Computed values

In3Te2S, sheet by GGA-PBEsol (remark: doubtful) → electron affinity 4.4 eV
rocksalt strontia in Fm-3m, (110) slab, 3.6-Å-thick slab by r²SCAN → electron affinity 1.0 eV; vs measured: SrO (Fm-3m): electron affinity = 1 eV
NaCl-type barium monoxide, (110) slab, 5.9-Å-thick slab by GGA-PBEsol → electron affinity 1.6 eV; vs measured: BaO (Fm-3m): electron affinity = 0.57 eV (powder, quoted from Tsou and Hensley)
ordered PbS0.5Se0.5 in P3m1, (11-20) slab, 4.2-Å-thick slab by HSE → electron affinity 3.2 eV
Sn2CGe in R3m, (11-20) slab, 3.9-Å-thick slab by DFT-LDA → electron affinity 4.2 eV
Ga4TeSeS2 in Cm, sheet, 1 layer by rev-vdW-DF2 (remark: doubtful) → electron affinity 4.5 eV
caesium oxide (Cs2O) in R-3m, (11-20) slab, 10.7-Å-thick slab by DFT-LDA → electron affinity 0.9 eV; vs measured: Cs2O (R-3m): electron affinity = 0.6 eV (n-type)
galena (lead(II) sulfide), (001) slab, 6.0-Å-thick slab by GGA-PBE → electron affinity 2.7 eV; vs measured: PbS (Fm-3m): electron affinity = 4.6 eV (300 K)
K3P in P63/mmc, (0001) surface, 19.4 Å film by r²SCAN → electron affinity 1.4 eV
silicon dioxide (SiO2), thin (110)-oriented layer, around 12 Å in thickness by HSE → electron affinity 3.5 eV
ordered Ge0.5Si0.5O2 in Cmmm, (100) slab, 9.1-Å-thick slab by PBE+D3(BJ) → electron affinity 5.3 eV
SiGe in R-3m, (11-20) surface, 3.9 Å film, hydrogen-capped by DFT-LDA → electron affinity 3.1 eV
Hg4ZnTe5 in R3m, (11-20) surface, 9.1 Å film by HSE → electron affinity 4.0 eV
β-indium monoselenide, two-dimensional crystal, 1-layer slab by PBE+D3(BJ) → electron affinity 4.4 eV; vs measured: InSe (layered, R3m): electron affinity = 4.45 eV (few layers)
ordered Sc0.6Al0.4N in Immm, (001) slab, 7.6-Å-thick slab by GGA-PBEsol → electron affinity 2.9 eV
B2NP in R3m, (11-20) surface, 8.6 Å film by SCAN → electron affinity 4.5 eV